Computed values

Fe2ZrSi2 (I4/mmm), -2.4% biaxial strain in the (001) plane by DFT (PBEsol) → DOS near EF (about ±0.2 eV) 1.017 states/eV per atom, strain energy Es 14.17 meV atom⁻¹, average in-plane stress (tensile positive) -6.500 GPa
alpha-PbCsBr3, at 4.5 gigapascals by MACE-MPA-0 (machine-learned potential) → V/N 36.8 Å^3/atom; vs expt.: PbCsBr3 (Pm-3m) at ambient pressure: volume = 40.45 Å³/atom (diffraction)